{"compound": "Ti₃V₂CN₄", "space_group": "R3m, #160", "system": "at 3 GPa", "method": "RPBE", "D(E) averaged from about 0.2 eV below to about 0.2 eV above EF [states/eV per atom]": 0.486}
{"compound": "Ge₂Ga₂Se₅", "space_group": "P3̄m1, #164", "method": "PET-MAD-S 1.6 (machine-learned potential)", "remark": "doubtful: it includes the strain energy of another functional's geometry", "E_form [eV/atom]": -0.36}
{"compound": "L12 Ni₃Fe", "space_group": "Pm3̄m, #221", "method": "PBEsol", "remark": "doubtful", "mean Fermi speed [10⁵ m/s]": 2.884}
{"compound": "scandium aluminum gallium nitride Sc₂AlGaN₄", "space_group": "P3m1, #156", "system": "-1.2% uniaxial strain along [1-100]", "method": "PBEsol", "conduction-band effective mass [m_0]": 0.29}
{"compound": "Nb3Mo3Co7", "space_group": "R3m", "system": "-2% uniaxial strain along [0001]", "method": "r2SCAN", "D(E) averaged from about 0.4 eV below to about 0.4 eV above EF [states/eV per atom]": 1.113, "energy relative to the unstrained structure [meV/atom]": 7.024, "stress along the uniaxial loading direction (positive for tension) [GPa]": -8.829}
{"compound": "γ-Ge₃N₄", "space_group": "Fd3̄m, #227", "system": "+1% uniaxial strain along [110]", "method": "HSE06", "calculated Eg^dir [eV]": 3.069}
{"compound": "SnSSe", "space_group": "P63mc", "method": "PET-OMat-S (machine-learned potential)", "remark": "doubtful: it includes the strain energy of another functional's geometry", "E_form [eV/atom]": -0.08}
{"compound": "CuPt-ordered In₀.₅Ga₀.₅P", "space_group": "R3m, #160", "method": "SevenNet-0 (machine-learned potential)", "average volume per atom [Å³ per atom]": 23.6}
{"compound": "intermetallic MoCr₂Sn₆", "space_group": "C222, #21", "method": "PBE", "remark": "not the ground state; doubtful", "net magnetization [μB/atom]": 0.57}
{"compound": "ordered Ba₀.₇₅Sr₀.₂₅Si₂", "space_group": "Cmmm, #65", "method": "PBEsol", "average volume per atom [Å³ per atom]": 23.9}
{"compound": "MgZn5O6", "space_group": "Cm", "system": "+0.8% biaxial strain in the (001) plane", "method": "rigid-ion Morse (force field)", "energy relative to the unstrained structure [meV/atom]": 0.761, "half-trace of the in-plane stress tensor (compression negative) [GPa]": 1.297}
{"compound": "ordered Sn₀.₅Ge₀.₅O₂", "space_group": "Cmmm, #65", "system": "+1% uniaxial strain along [100]", "method": "rigid-ion Morse (force field)", "lowest optical-branch frequency at the BZ center (negative for an imaginary mode) [cm⁻¹]": 172.7}
{"compound": "LiPNF", "space_group": "R3m, #160", "system": "on the lattice of LiAsNF", "method": "PBE0@PBE", "calculated Eg^dir [eV]": 3.635}
{"compound": "tantalum zirconium carbide Ta₂ZrC₃", "space_group": "Immm, #71", "method": "PBEsol", "calculated band-gap energy [eV]": 0.00}
{"compound": "iron nickel silicide FeNiSi₄", "space_group": "P4/mmm, #123", "method": "r2SCAN", "average volume per atom [Å³ per atom]": 12.7}
{"compound": "magnesium zinc oxide Mg₂ZnO₃", "space_group": "P3̄m1, #164", "system": "+1.6% uniaxial strain along [0001], other dimensions held", "method": "PBEsol", "mh* (harmonic average over directions) [m_0]": 1.052, "energy relative to the unstrained structure [meV/atom]": 2.446, "stress along the uniaxial loading direction (positive for tension) [GPa]": 5.134}
{"compound": "HfTiO4", "space_group": "C2/m", "experiment": "HfTiO4 (orthorhombic alpha-PbO2 type, disordered, Pbcn): formation enthalpy = -2034 kJ/mol (powder, 298 K, oxide-melt solution calorimetry with tabulated oxide enthalpies)", "method": "LAK", "remark": "doubtful: it includes the strain energy of another functional's geometry", "E_form [eV/atom]": -3.63}
{"compound": "Hg2Zn4Se3Te3", "space_group": "P3m1", "system": "+6.75% shear strain between [11-20] and [0001]", "method": "HSE06", "calculated Eg^dir [eV]": 0.317}
{"compound": "Sc2Ge2O5", "space_group": "P-3m1", "method": "rVV10", "conduction-band effective mass [m_0]": 0.67}
{"compound": "magnesium aluminum oxide MgAl₂O₄", "space_group": "Imma, #74", "experiment": "MgAl2O4 (spinel, Fd-3m): density = 3.55 g/cm³", "method": "PBEsol", "calculated density [g cm⁻³]": 3.614, "average nearest-neighbor distance [Å]": 1.847, "lattice constant a [Å]": 5.661, "cell length b [Å]": 5.730, "lattice constant c [Å]": 8.062, "minimum pair distance r_min around Al sites [Å]": 1.785}
{"compound": "B20 PtAl", "system": "at 9 GPa", "method": "SevenNet-l3i5 (machine-learned potential)", "average volume per atom [Å³ per atom]": 14.2}
{"compound": "cadmium scandium telluride CdSc₂Te₄", "space_group": "I4̄, #82", "system": "-1.5% uniaxial strain along [001]", "method": "PBE", "remark": "doubtful", "mh* (harmonic average over directions) [m_0]": 2.653}
{"compound": "intermetallic Cd₂Au", "space_group": "I4/mcm, #140", "method": "LDA", "D(E) averaged from about 0.2 eV below to about 0.2 eV above EF [states/eV per atom]": 0.346}
{"compound": "Al₄N₃P", "space_group": "Pm, #6", "method": "PBE", "remark": "without LO-TO splitting", "highest optical phonon frequency at Γ [cm⁻¹]": 699}